Calculations on germanium carbide (GeC) (No. 156) (6 GPa) with GFN1-xTB (tight binding) yield a volume of 12.0 Å³ per atom. Experimentally, unstrained Hg2SO4 (P2/c) has a volume of 16.59 Å³/atom (295 K, diffraction). With rev-vdW-DF2, we obtain for mercurous sulfate (Hg2SO4) (No. 13) ((001)-plane biaxial strain: -1.2%) a volume of 16.9 Å³ per atom. Calculations on BaCdPF (No. 129) with SevenNet-0 (machine-learned potential) yield a volume of 23.2 Å³ per atom. With DFT-PBEsol, we obtain for RuRh8 (I4/mmm) (+1% biaxial strain in the (001) plane) a volume of 13.6 Å³ per atom. With DFT-r2SCAN, we obtain for Ag2Al (Cmcm) a volume of 16.4 Å³ per atom. With MACE-MPA-0 (machine-learned potential), we obtain for CoIrGeSi3 (No. 160) a volume of 14.8 Å³ per atom. Calculations on Gd2Au2In (No. 127) with DFT-r2SCAN yield a volume of 24.0 Å³ per atom. With SOGGA, we obtain for TaNi2B4 (Immm) (at 3 GPa) a volume of 8.4 Å³ per atom. With DFT-r2SCAN, we obtain for Ta2IrNi8 (No. 12) ((001)-plane biaxial strain: -0.75%) a volume of 11.9 Å³ per atom. Calculations on germanium diselenide (GeSe2) (No. 92) with PET-OMat-S+D3(BJ) (machine-learned potential) yield a volume of 25.9 Å³ per atom. Calculations on PtAu2Ni4 (Cmmm) with DFT-PBEsol yield a volume of 13.4 Å³ per atom. Experiment gives C2H3N (Cmc21) a volume of 10.74 Å³/atom (206 K, diffraction). Calculations on beta-acetonitrile (C2H3N) (No. 36) with r2SCAN+D4 yield a volume of 9.6 Å³ per atom. Calculations on CaTiPb2O6 (No. 99) ((001)-plane biaxial strain: -0.75%) with DFT-PBEsol yield a volume of 14.0 Å³ per atom. Calculations on CaAu4P2 (No. 166) with DFT-PBEsol yield a volume of 18.3 Å³ per atom. Calculations on InGa2 (No. 139) with DFT-PBEsol yield a volume of 20.3 Å³ per atom. With MS-B86bl, we obtain for Ru2AgCu5 (No. 156) (under uniaxial strain of +3% in the [0001] direction) a volume of 13.1 Å³ per atom. With DFT-PBEsol, we obtain for Ca2TiO4 (No. 139) a volume of 12.3 Å³ per atom. With rev-vdW-DF2, we obtain for PtAl (No. 166) a volume of 17.2 Å³ per atom. As measured, ZrTe (P-6m2) has a volume of 23.63 Å³/atom (diffraction). Calculations on WC-type zirconium monotelluride with MACE-MPA-0 (machine-learned potential) yield a volume of 23.4 Å³ per atom. With DFT-PBEsol, we obtain for YCrCo6 (P4/mmm) (remark: doubtful) a volume of 11.9 Å³ per atom. Calculations on CaRuPb2O6 (No. 148) (under uniaxial strain of +4.5% in the [1-100] direction) with PET-OMat-S (machine-learned potential) yield a volume of 14.5 Å³ per atom. Calculations on GdCuOSe (No. 129) with DFT-HSE06 yield a volume of 16.9 Å³ per atom. When TiCr2 (P63/mmc) is measured, the volume is 14.05 Å³/atom (diffraction). Calculations on C14 TiCr2 (P63/mmc) with DFT-PBEsol yield a volume of 13.0 Å³ per atom. Calculations on PtCuO2 (No. 10) with vdW-DF2 yield a volume of 13.3 Å³ per atom. With BEEF-vdW, we obtain for TlAuSe (No. 63) a volume of 32.5 Å³ per atom. With DFT-r2SCAN, we obtain for Pd4AuNiSn4 (Pm) a volume of 18.7 Å³ per atom. In the lab, CaZrO3 (Pnma) shows a volume of 12.87 Å³/atom (diffraction). Calculations on orthorhombic calcium zirconate with DFT-HSE06 yield a volume of 12.9 Å³ per atom. As measured, unstrained MgCdC2O6 (R-3) has a volume of 10.30 Å³/atom (diffraction). Calculations on dolomite-type MgCdC2O6 (No. 148) (under uniaxial strain of -1.5% in the [11-20] direction) with DFT-PBEsol yield a volume of 10.3 Å³ per atom. Calculations on LiScTe2 (Pnnm) with PET-MAD-S 1.6 (machine-learned potential) yield a volume of 26.0 Å³ per atom. Measurements on HgS (F-43m) find a volume of 25.05 Å³/atom (diffraction). Calculations on mercury sulfide (HgS) (No. 194) with DFT-r2SCAN yield a volume of 26.1 Å³ per atom. With DFT-PBEsol, we obtain for Fe5Ni4Si3 (No. 44) a volume of 10.8 Å³ per atom. In the lab, unstrained GaNbO4 (C2) shows a volume of 12.59 Å³/atom (diffraction). Calculations on gallium niobate (GaNbO4) (No. 12) ((001)-plane biaxial strain: +3%) with MACE-MPA-0 (machine-learned potential) yield a volume of 13.5 Å³ per atom.